Calculated properties

Experiment gives GaP (F-43m) a volume of 20.24 Å³/atom (diffraction). According to WC, hexagonal GaP has a mean atomic volume of 20.5 Å³/atom.

According to GGA-PBEsol, ordered Sn<sub>0.5</sub>Ge<sub>0.25</sub>Si<sub>0.25</sub> (Pmm2, orthorhombic) (-0.75% (100) biaxial strain) has a mean atomic volume of 27.3 Å³/atom.

At the GGA-PBE level, KScTi<sub>2</sub>O<sub>6</sub> (Amm2, orthorhombic) (pressure: 10 GPa) shows a mean atomic volume of 11.3 Å³/atom.

When unstrained Ca2RuO4 (Pbca) is measured, the volume is 12.69 Å³/atom (diffraction). According to SevenNet-0 (machine-learned potential), Ca2RuO4 (Cmce) (-0.75% uniaxial strain along [010]) has a mean atomic volume of 12.8 Å³/atom.

According to GGA-PBEsol, ordered Ta<sub>0.5</sub>Nb<sub>0.5</sub>Al<sub>3</sub> (C2/m, monoclinic) (+1.2% (001) biaxial strain) has a mean atomic volume of 15.9 Å³/atom.

At the DFT-LDA level, monoclinic InSe (C2/m) (+2.25% biaxial strain in the (010) plane) shows a mean atomic volume of 25.2 Å³/atom.

Experiment gives AgAl (R-3m) a volume of 17.18 Å³/atom (diffraction). At the EAM (force field) level, AgAl (P213) shows a mean atomic volume of 17.5 Å³/atom.

When Na2GeO3 (Cmc21) is measured, the volume is 13.78 Å³/atom (diffraction). According to PET-OMat-S (machine-learned potential), Na<sub>2</sub>GeO<sub>3</sub> (Cmc2<sub>1</sub>, orthorhombic) has a mean atomic volume of 14.4 Å³/atom.

In the lab, Sc2Te3 (Fddd) shows a volume of 29.41 Å³/atom (298 K, diffraction). According to DFT-LDA, Sc2Te3 (R-3m) has a mean atomic volume of 27.4 Å³/atom.

According to MACE-MPA-0 (machine-learned potential), ordered In<sub>0.25</sub>Ga<sub>0.25</sub>Al<sub>0.5</sub>N (Pm, monoclinic) has a mean atomic volume of 12.2 Å³/atom.

At the GGA-PBEsol level, GaScO<sub>3</sub> (R3, rhombohedral) shows a mean atomic volume of 11.0 Å³/atom.

At the GGA-PBEsol level, Bi1 Fe2 O6 Ti1 (R3) (remark: not the ground state) shows a mean atomic volume of 11.5 Å³/atom.

According to PBE+D3(BJ), HfSSe (P3m1, trigonal) (uniaxial strain ε = +1.5% along [0001]) has a mean atomic volume of 23.2 Å³/atom.

At the DFT-LDA level, Mn<sub>7</sub>Co (Im-3m, cubic) (remark: doubtful) shows a mean atomic volume of 10.1 Å³/atom.

According to rev-vdW-DF2, ZnSnO3 (R3m) has a mean atomic volume of 12.1 Å³/atom.

At the PET-OMat-S+D3(BJ) (machine-learned potential) level, ordered Ga<sub>0.8</sub>Al<sub>0.2</sub>P<sub>0.4</sub>As<sub>0.6</sub> (R3m, rhombohedral) shows a mean atomic volume of 21.8 Å³/atom.